crystal & symmetry & case & theory & remark & total magnetic moment per atom [μB/atom] & experiment \\
\hline
rhombohedral FeNi & R-3m, No. 166 & - & PBE & - & 1.63 & FeNi (alloy, Fm-3m): saturation moment per atom = 1.64 μB (magnetic induction) \\
Fe2CoPdNi4 & Pmmm & - & SCAN & - & 1.40 & - \\
orthorhombic MnFePtNi & Pmmm, No. 47 & (001) in-plane biaxial strain of -2.4% & LDA & - & 0.00 & - \\
rhombohedral NiO & R-3m, No. 166 & - & LDA (VWN) & - & 0.00 & - \\
tetragonal Cu2CoSiS4 & I-42m, No. 121 & - & PBEsol & - & 0.00 & - \\
cubic YTlNi6O8 & Pm-3, No. 200 & - & r2SCAN & - & 0.41 & - \\
monoclinic Na3CrF7 & Cm, No. 8 & - & PBE+U & - & 0.18 & - \\
Ge2V2Te5 & P-3m1 & -1% biaxial strain in the (0001) plane & rVV10 & - & 0.45 & - \\
monoclinic VPtTe4 & P2/m, No. 10 & - & LAK & - & 0.30 & - \\
monoclinic HgMnS2 & Cm, No. 8 & (001) in-plane biaxial strain of -0.8% & PBE & - & 0.00 & - \\
Y3Co2Si2 & Pbcm & - & PBE & - & 0.00 & - \\
monoclinic Mn3Fe4Co & C2/m, No. 12 & uniaxial [100] strain of +2%, laterally clamped & PBEsol & doubtful & 1.70 & - \\
tetragonal Cu2SiO4 & I41/amd, No. 141 & -0.75% uniaxial deformation along [001] & PBEsol & - & 0.26 & - \\
Cd2FeO6 & - & sheet & BLYP & doubtful: the run may have ended in a false, metastable or unconverged electronic or spin state & 0.27 & - \\
hexagonal KFe2Hg9 & P6/mmm, No. 191 & - & LDA & - & 0.46 & - \\
Re2SSe2Te & P3m1 & - & PBE+D3(BJ) & - & 0.07 & - \\
Ni2MnHg & Fm-3m & on the lattice of Ni2MnIn & PBEsol & - & 1.10 & - \\
SrCaRu2O6 & Imm2 & - & HSEsol & - & 0.40 & - \\
rhombohedral Mn3SnN & R-3m, No. 166 & (0001) in-plane biaxial strain of +1.6% & LDA & - & 0.00 & unstrained Mn3SnN (perovskite, Pm-3m): saturation moment per atom = 0.396 μB (ferromagnetic, per Mn atom) \\
triclinic RbCrAsO4 & P-1, No. 2 & - & r2SCAN & - & 0.57 & - \\
monoclinic Ru2CoNi & P2/m, No. 10 & at the lattice parameters of Fe2CoNi & PBEsol & - & 0.23 & - \\
Mn2Fe5Ni & Amm2 & - & PBE & - & 1.64 & - \\
tetragonal Ti3VO8 & P-4m2, No. 115 & -1.5% uniaxial deformation along [001] & PBE & - & 0.08 & - \\
monoclinic NaCrTeS4 & P2/m, No. 10 & uniaxial [010] strain of -4.5%, laterally clamped & PBE & - & 0.43 & - \\
orthorhombic HfVSe4 & Cmmm, No. 65 & +2% uniaxial deformation along [100] & HSE06 & doubtful: the run may have ended in a false, metastable or unconverged electronic or spin state & 0.17 & - \\
monoclinic VNbO4 & P21, No. 4 & +1% uniaxial deformation along [100] & PBEsol & - & 0.33 & - \\
tetragonal MnCd3O4 & P4/mmm, No. 123 & - & WC & - & 0.00 & - \\
tetragonal Sm2TiAlO6 & P4/mmm, No. 123 & 4.5 GPa & SCAN & - & 1.10 & - \\
monoclinic CrVTe4 & P2/m, No. 10 & strained +1.8% in shear between [010] and [001] & rev-vdW-DF2 & - & 0.60 & - \\
TiBiFe2O6 & R3 & - & PBEsol & - & 0.02 & - \\
SrMnSbF & P4/nmm & +1.5% biaxial strain in the (001) plane, other dimensions held & PBE & - & 0.00 & - \\
MgMnF4 & Cmmm & - & BLYP+U & - & 0.83 & - \\